Calculations on HgWO4 (C2/c) with HSE06+BSE yield a binding energy of the lowest Q = 0 exciton of 0.565 eV and a refractive index n at 589 nm with electron-hole interaction of 2.325.
With MS-PBEl, we obtain for LaCuSb (I41md, no. 109) a volume per atom of 24.5 Å3/atom.
With DFT (PBEsol), we obtain for Lu2AsBi (R-3m, no. 166) a volume per atom of 25.2 Å3/atom.
With r2SCAN meta-GGA, we obtain for BaO2 (Immm) a calculated direct band gap of 2.543 eV.
Calculations on Mo10AlSn (C2/m, no. 12) with r2SCAN+D3(BJ)-ATM yield an enthalpy of formation of 0.07 eV/atom.
Calculations on LuFCl2 (C2/c) (at 8 GPa) with DSH yield a calculated band gap of 7.89 eV.
Calculations on HfZr2GeO8 (I-42m, no. 121) with AM05 yield a volume per atom of 10.8 Å3/atom.
With HSE06 hybrid DFT, we obtain for ordered AlTlS0.5Se1.5 (P3m1, no. 156) a volume per atom of 23.0 Å3/atom.
With HSE06 hybrid DFT, we obtain for CsSbO2 (C2/c) (remark: doubtful: two programs disagree under PBEsol) a unit cell dimension b of 10.29 angstrom. When it is measured, a = 8.102, b = 9.772, c = 5.576 Å (single crystal, 293 K, single-crystal X-ray diffraction, on the paper's own axes).
Calculations on K2SiF2Cl4 (C2/m, no. 12) with DFT (PBEsol) yield a low-frequency dielectric constant of 6.6.
With HSE12, we obtain for Ru2NiAl3 (P4/mmm) a volume per atom of 12.7 Å3/atom.
With DFT (PBEsol), we obtain for magnesite (magnesium carbonate) a wavenumber of the lowest-lying optical phonon at the Brillouin zone centre (negative if imaginary) of 213.2 1/cm, an average lattice thermal conductivity at 300 K of 15.72 W/(m K), a κ_lat ⊥ c at 300 K of 15.72 W/(m K), a κL along the c axis at 300 K of 15.73 W/(m K) and a κl,avg (300 K, no isotope scattering) of 16.06 W/(m K). Measurements on it find a thermal conductivity of 5.83 W/(m K) (magnesite), a thermal conductivity of 5.83 W/(m K) (magnesite, polycrystal, 298 K, average over crystal orientations) and a thermal conductivity of 7.95 W/(m K) (polycrystal, 99% dense, 308 K, measured on a machined disk).
Calculations on LaZnAl (Imm2) (+2% biaxial strain in the (001) plane) with r2SCAN meta-GGA (remark: without LO-TO splitting) yield a top zone-centre optical mode of 260 1/cm.
With mBEEF, we obtain for InAu2Sb (R-3m, no. 166) (uniaxial strain ε = +2.4% along [1-100]) a volume per atom of 22.4 Å3/atom.
With r2SCAN meta-GGA, we obtain for MgTiO3 (magnesium titanium trioxide) (Cmcm, no. 63) a volume per atom of 9.7 Å3/atom. Experiment gives MgTiO3 (R-3) a volume of 10.25 Å³/atom (diffraction).
Calculations on VNb2Mn3 (P4/mmm) with HSE06 hybrid DFT (remark: without LO-TO splitting) yield a top zone-centre optical mode of 361 1/cm.